Simulation summary

| Compound | Space group | Method | Calculated band gap [eV] | experimental value |
|---|---|---|---|---|
| orthorhombic ordered Mg0.75Zn0.25O | #51 | HSE06 hybrid DFT | 4.41 | - |
| cubic ordered Mg0.75Hg0.25S | #215 | HSE06 hybrid DFT | 2.98 | - |
| monoclinic ordered RhSb0.25As0.75 | #6 | r2SCAN+rVV10 | 0.00 | - |
| calcite-type InBO3 | R-3c | DD-r2SCANH with spin-orbit coupling | 6.29 | band gap = 5.4 eV (powder) |
| Li4Mg2GeSi3Te4S8 | P1 | r2SCANh | 2.66 | - |
| Cs2Rb2PdTe2Cl2 | Cmmm | DD-r2SCANH with spin-orbit coupling | 1.80 | - |
| tetragonal ordered CsMg0.5Zn0.5As | #115 | r2SCAN+rVV10 | 0.86 | - |
| orthorhombic LaCuMgS3 | #63 | HSE06 hybrid DFT | 2.03 | - |
| trigonal Mg8Hf3BiN2 | #164 | GGA-PBEsol | 0.00 | - |
| monoclinic Na3SbO | #8 | HSE06 hybrid DFT | 1.32 | - |
| rhombohedral Ba3Al2Te6 | #167 | HSE06 hybrid DFT | 2.57 | - |
| Na2Hf2Al6C7 | P-3m1 | r2SCAN meta-GGA | 0.00 | - |